DFT results

| formula | space group | case | measured | method | remark | result |
|---|---|---|---|---|---|---|
| rock salt ScSe | Fm-3m, no. 225 | [111] axis strained by +2.4%, remaining dimensions unchanged | - | MACE-MPA-0 (machine-learned potential) | - | lowest zone-center optical phonon frequency (negative if imaginary) 179.9 cm^-1 |
| PbTe | Pm-3m, no. 221 | - | PbTe (Fm-3m): volume = 33.36 Å³/atom (120 K, diffraction) | GGA-PBE | - | atomic volume 31.6 Å^3/atom |
| CdMnSSe | R3m, no. 160 | under biaxial strain of +1% in the (0001) plane | - | GGA-PBEsol | - | strain perpendicular to the (0001) plane -0.958 % |
| cubic CaTiO3 | Pm-3m, no. 221 | - | CaTiO3 (perovskite, Pnma): bulk modulus = 177 GPa (adiabatic) | rigid-ion Morse (force field) | - | bulk modulus B 178 GPa |
| ordered Sc0.5Al0.5N | Cm, no. 8 | [001] axis strained by +3%, remaining dimensions unchanged | - | r²SCAN | doubtful | directional harmonic mean hole mass ⟨1/mh*⟩⁻¹ 2.422 m₀ |
| NbRe2 | P-3m1, no. 164 | - | - | MACE-MPA-0 (machine-learned potential) | - | C11 321.2 GPa; C12 209.5 GPa; C13 152.3 GPa; C33 237.1 GPa; C44 6.13 GPa |
| In2AlN3 | P3m1, no. 156 | under biaxial strain of -2% in the (0001) plane | - | MACE-MPA-0+D3(BJ) (machine-learned potential) | - | energy difference ΔE with respect to the unstrained lattice 8.726 meV per atom; direction-averaged in-plane stress σip (positive for tension) -5.238 GPa |
| rock salt HfN | Fm-3m, no. 225 | - | shear modulus = 202 GPa (cubic), Young's modulus = 498 GPa (rock salt, orientation average from single-crystal elastic constants), C11 = 679 GPa (295 K, neutron scattering), C12 = 119 GPa (rock salt) | r²SCAN | - | density of states within about 0.2 eV of the Fermi energy 0.295 states/eV per atom; ⟨vF⟩ 11.21 10⁵ m/s; G_Hill 168.1 GPa; Hill Young's modulus EH 423.2 GPa; C11 630.5 GPa; C12 123.2 GPa |
| MoReS4 | P-6m2, no. 187 | - | - | LDA | - | density of states within about 0.2 eV of the Fermi energy 0.562 states/eV per atom |
| Hf2Zr2N3 | R3m, no. 160 | - | - | LDA | doubtful: it includes the strain energy of another functional's geometry | E_f -1.87 eV per atom |
| MnFe2Ni9 | P4/mmm, no. 123 | under biaxial strain of +0.8% in the (001) plane | - | GGA-PBEsol | - | density of states within about 0.4 eV of the Fermi energy 0.806 states/eV per atom; spin polarization near the Fermi level -36.10 %; largest local spin magnetic moment μ_spin 3.145 μB; energy difference ΔE with respect to the unstrained lattice 0.950 meV per atom; direction-averaged in-plane stress σip (positive for tension) 2.102 GPa |
| zinc blende Si0.5Ge0.5 | - | applied [110]–[001] shear of +3.38% | Si0.5Ge0.5 (diamond-type random alloy, Fd-3m): highest zone-centre phonon = 490 cm⁻¹ (film, 300 K, Raman scattering) | AM05 | without LO-TO splitting | highest optical phonon frequency at Γ 417 cm^-1 |